Simulation summary

crystal; space group; system; experiment; functional; atomic volume [Å³/atom]
Ba3Zr2S4Te3; I4mm; -; -; DFT (PBE); 32.4
KBiSn2O6; Amm2, #38; -1% [010] uniaxial strain; -; SevenNet-0+D3(BJ) (machine-learned potential); 13.8
LiZnBiS4; I-4, #82; 0.5 GPa; -; DFT (PBE); 24.6
MgSn2CdS4; Cmmm, #65; 4 GPa; -; r2SCAN meta-GGA; 20.6
RbHgF3; Pm-3m, #221; +3% equibiaxial strain in (001); unstrained RbHgF3 (Pm-3m): volume 17.86 Å³/atom (diffraction); AM05; 19.8
SiGe; P-3m1, #164; +1.2% equibiaxial strain in (0001); -; DFT (PBEsol); 21.9
AuAg3In; R3m, #160; -0.75% equibiaxial strain in (0001); -; DFT (PBEsol); 17.8
alpha-cristobalite-like CO2; P41212; +0.5% uniaxial strain along [001]; unstrained CO2 (Pa-3): volume 14.82 Å³/atom (150 K, diffraction); DFT (PBE); 7.9
Mn9Zn3O16; C2, #5; -; -; PBE+U; 11.4
CoAg4Al7; P2/m, #10; 4 GPa; -; DFT (PBEsol); 15.7
HfO2; P42/nmc; -; HfO2 (P21/c): volume 11.53 Å³/atom (diffraction); PW91; 11.3
W2Se3Te; P3m1, #156; -1.2% [1-100] uniaxial strain; -; rev-vdW-DF2; 21.6